Simulation summary

We ran GGA-PBE on WO3 (Pm-3m) (-1% biaxial strain in the (110) plane) and found that its average volume per atom is 14 Å3/atom. As measured, unstrained WO3 (P21/c) has a volume of 13.24 Å³/atom (diffraction). We ran rev-vdW-DF2 on t-HfO2 (+3% biaxial strain in the (001) plane) and found that its average volume per atom is 11 Å3/atom. In the lab, unstrained HfO2 (P21/c) shows a volume of 11.53 Å³/atom (diffraction). We ran PET-OMat-S (machine-learned potential) on tetragonal gadolinium vanadium germanide GdV2Ge2 (I4/mmm) and found that its average volume per atom is 18 Å3/atom. We ran SevenNet-0 (machine-learned potential) on trigonal hafnium zirconium titanium nitride HfZrTiN3 (P3m1) (+1.5% biaxial strain in the (0001) plane) and found that its average volume per atom is 11 Å3/atom. When hexagonal Ti5Ga4 intermetallic (P6_3/mcm) is calculated with PET-MAD-S 1.6 (machine-learned potential), the average volume per atom is 16 Å3/atom. Experiment gives it a volume of 16.21 Å³/atom (diffraction). When trigonal ordered TaWSe2.5Te1.5 (P3m1) is calculated with rev-vdW-DF2, the average volume per atom is 23 Å3/atom. When 1T-MnTe2 is calculated with LDA, the average volume per atom is 22 Å3/atom. When MnTe2 (Pa-3) is measured, the volume is 27.89 Å³/atom (diffraction). We ran MACE-MPA-0 (machine-learned potential) on tetragonal strontium silver nickel arsenide SrAgNiAs2 (I-4m2) and found that its average volume per atom is 20 Å3/atom. We ran MACE-MPA-0 (machine-learned potential) on HgCdSe2 (P3m1) (at 3 GPa) and found that its average volume per atom is 29 Å3/atom. We ran PET-OMat-S (machine-learned potential) on orthorhombic ordered Hf0.25Zr0.25Ti0.5O2 (C222) (+0.75% biaxial strain in the (001) plane) and found that its average volume per atom is 13 Å3/atom. We ran r²SCAN on orthorhombic TiNbAl6 intermetallic (Cmmm) (-1% uniaxial strain along [100]) and found that its average volume per atom is 16 Å3/atom. When rhombohedral Zr2Hf2C3N (R-3m) (-1% biaxial strain in the (0001) plane) is calculated with PET-OMat-S (machine-learned potential), the average volume per atom is 12 Å3/atom. When orthorhombic PtSn4 intermetallic (Ccce) (+1.5% biaxial strain in the (001) plane) is calculated with AM05, the average volume per atom is 24 Å3/atom. In the lab, unstrained PtSn4 (Ccce) shows a volume of 23.39 Å³/atom (diffraction). We ran GFN1-xTB (tight binding) on orthorhombic ordered InP0.4As0.6 (Imm2) (+2% biaxial strain in the (010) plane) and found that its average volume per atom is 28 Å3/atom. We ran r²SCAN on CsBaBr3 (Pnma) and found that its average volume per atom is 42 Å3/atom. We ran PET-OMat-S (machine-learned potential) on orthorhombic barium lanthanum tantalum oxide Ba2LaTaO6 (Pmm2) and found that its average volume per atom is 19 Å3/atom. When mullite-type Al4Bi2O9 (-1% uniaxial strain along [010]) is calculated with PET-OMAD-S (machine-learned potential), the average volume per atom is 12 Å3/atom. As measured, unstrained Al4Bi2O9 (Pbam) has a volume of 11.87 Å³/atom (diffraction). When CuIn2GeO6 (P-6m2) (+2.4% biaxial strain in the (0001) plane) is calculated with r²SCAN, the average volume per atom is 12 Å3/atom. When HfSiC2 (R3m) is calculated with r²SCAN, the average volume per atom is 13 Å3/atom. When orthorhombic ordered Nb1.5Ta1.5Al (Pmm2) is calculated with PET-MAD-S 1.6 (machine-learned potential), the average volume per atom is 17 Å3/atom. We ran PET-OMat-S (machine-learned potential) on Pt2GeSi (Cm) and found that its average volume per atom is 16 Å3/atom. When cubic perovskite AlYO3 (Pm-3m) is calculated with SevenNet-0 (machine-learned potential), the average volume per atom is 10 Å3/atom. In experiments on AlYO3 (P63/mmc), the volume is 12.34 Å³/atom (diffraction). When K5AgSe3 (P-62m) (-1.5% biaxial strain in the (0001) plane) is calculated with PET-OMat-S (machine-learned potential), the average volume per atom is 37 Å3/atom. We ran GGA-PBEsol on rhombohedral PbGeCSi (R3m) (at 4 GPa) and found that its average volume per atom is 17 Å3/atom. We ran GGA-PBEsol on monoclinic GaMo4Se4S4 (Cm) and found that its average volume per atom is 18 Å3/atom. We ran GGA-PBE on WMo7 (P2/m) (+0.8% biaxial strain in the (100) plane) and found that its average volume per atom is 16 Å3/atom. We ran GGA-PBEsol on cubic ordered InSb0.5As0.5 (F-43m) and found that its average volume per atom is 31 Å3/atom. When rhombohedral cobalt nickel silicide CoNi3Si4 (R3) (-3% biaxial strain in the (0001) plane) is calculated with GGA-PBE, the average volume per atom is 11 Å3/atom. When orthorhombic ordered InTe0.5S0.5 (Fmmm) is calculated with GGA-PBEsol, the average volume per atom is 28 Å3/atom. When monoclinic SnPbSTe (P2_1/m) is calculated with MACE-MPA-0 (machine-learned potential), the average volume per atom is 30 Å3/atom. We ran r²SCAN on Ba2ZrTiO6 (I4/mmm) and found that its average volume per atom is 14 Å3/atom. When orthorhombic ordered Ga0.2Al0.8P (Imm2) (at 1.5 GPa) is calculated with WC, the average volume per atom is 20 Å3/atom.